{"compound": "Zr3HfO8", "space_group": "P-4m2, #115", "system": "-2.4% biaxial strain in the (001) plane", "method": "SevenNet-0 (machine-learned potential)", "volume [Å³ per atom]": 11}
{"compound": "zinc-blende SnGe", "method": "LDA", "volume [Å³ per atom]": 28}
{"compound": "Al2In3P5", "space_group": "I-4m2, #119", "system": "-2% biaxial strain in the (001) plane", "method": "GFN1-xTB (tight binding)", "volume [Å³ per atom]": 24}
{"compound": "antifluorite rubidium sulfide", "space_group": "Fm-3m, #225", "system": "at 3 GPa", "method": "PBEsol", "volume [Å³ per atom]": 33, "experimental value": "Rb2S (Fm-3m) at ambient pressure: volume 37.31 Å³/atom (diffraction)"}
{"compound": "Co3Ag2Ru", "space_group": "P3m1, #156", "method": "MACE-MPA-0 (machine-learned potential)", "volume [Å³ per atom]": 14}
{"compound": "TaSiC2", "space_group": "P6_3mc, #186", "system": "at 6 GPa", "method": "r²SCAN", "volume [Å³ per atom]": 12}
{"compound": "simple cubic bismuth", "space_group": "Pm-3m, #221", "method": "rSCAN", "volume [Å³ per atom]": 35, "experimental value": "Bi (R-3m): volume 34.99 Å³/atom (4 K, diffraction)"}
{"compound": "Sr2HfSnO6", "space_group": "P4/mmm", "method": "PBE", "volume [Å³ per atom]": 14}
{"compound": "Ni4CoFe5", "space_group": "P2/m, #10", "method": "PET-OMat-S (machine-learned potential)", "volume [Å³ per atom]": 11}
{"compound": "NbFe6Ge6", "space_group": "P6/mmm", "method": "MACE-MPA-0 (machine-learned potential)", "volume [Å³ per atom]": 14, "experimental value": "volume 13.40 Å³/atom (diffraction)"}
{"compound": "Pb3C2Ge", "space_group": "P3m1, #156", "method": "PBE", "volume [Å³ per atom]": 23}
{"compound": "InCo3Ca3", "space_group": "Pm, #6", "method": "PBE", "volume [Å³ per atom]": 22}
{"compound": "Mo2Sn2SSe7", "space_group": "P3m1, #156", "method": "rev-vdW-DF2", "volume [Å³ per atom]": 23}
{"compound": "Sn3CuNi", "space_group": "P3m1, #156", "method": "BLYP", "volume [Å³ per atom]": 23}
{"compound": "BaAgAs", "space_group": "P63/mmc", "method": "PBEsol", "volume [Å³ per atom]": 27, "experimental value": "volume 27.32 Å³/atom (diffraction)"}
{"compound": "SnCdGe2O7", "space_group": "C2, #5", "system": "-1% uniaxial strain along [100]", "method": "PBEsol", "volume [Å³ per atom]": 13}
{"compound": "orthorhombic tridymite (silica)", "space_group": "C222_1, #20", "method": "BLYP", "volume [Å³ per atom]": 16, "experimental value": "volume 15.08 Å³/atom (diffraction)"}
{"compound": "SnGe3Te4", "space_group": "Cm, #8", "method": "SevenNet-l3i5 (machine-learned potential)", "volume [Å³ per atom]": 30}
{"compound": "Ni3Si5Bi", "space_group": "P3m1, #156", "method": "PBEsol", "volume [Å³ per atom]": 15}
{"compound": "silver (Ag)", "space_group": "R-3m, #166", "method": "PBEsol", "volume [Å³ per atom]": 17, "experimental value": "Ag (Fm-3m): volume 16.87 Å³/atom (diffraction)"}
{"compound": "In5PAsSb3", "space_group": "R3m", "method": "PBE+D3(BJ)", "volume [Å³ per atom]": 32}
{"compound": "Ge2InSbTe5", "space_group": "Cm, #8", "system": "+3% biaxial strain in the (100) plane", "method": "SevenNet-0 (machine-learned potential)", "volume [Å³ per atom]": 34}
{"compound": "Ga4In4As7Sb", "space_group": "Amm2, #38", "method": "PBEsol", "volume [Å³ per atom]": 26}
{"compound": "zinc-blende aluminum antimonide", "system": "+1.5% biaxial strain in the (001) plane", "method": "PBEsol", "volume [Å³ per atom]": 30, "experimental value": "unstrained AlSb (F-43m): volume 28.86 Å³/atom (diffraction)"}
{"compound": "InCoAgPd", "space_group": "P3m1, #156", "method": "PET-OMat-S (machine-learned potential)", "volume [Å³ per atom]": 17}
{"compound": "boron phosphate (BPO4)", "space_group": "I-4, #82", "system": "at 15 GPa", "method": "PET-OMat-S+D3(BJ) (machine-learned potential)", "volume [Å³ per atom]": 9, "experimental value": "BPO4 (P3121) at ambient pressure: volume 9.48 Å³/atom (diffraction)"}
{"compound": "ZnMgO2", "space_group": "P3m1, #156", "method": "PBEsol", "volume [Å³ per atom]": 12}
{"compound": "In4Te2SeS", "space_group": "P3m1, #156", "method": "optB88-vdW", "volume [Å³ per atom]": 33}
{"compound": "GaIn3TeSe3", "space_group": "P3m1, #156", "system": "-2.4% biaxial strain in the (0001) plane", "method": "PBE+D3(BJ)", "volume [Å³ per atom]": 28}
{"compound": "WReO6", "space_group": "P4/mmm", "system": "+0.75% biaxial strain in the (001) plane", "method": "PBE", "volume [Å³ per atom]": 14}
{"compound": "MoNbCN", "space_group": "C2, #5", "method": "rSCAN", "volume [Å³ per atom]": 11}
{"compound": "Sr2H3NO6", "space_group": "P-62m", "method": "MACE-MPA-0 (machine-learned potential)", "volume [Å³ per atom]": 12, "experimental value": "volume 11.20 Å³/atom (293 K, diffraction)"}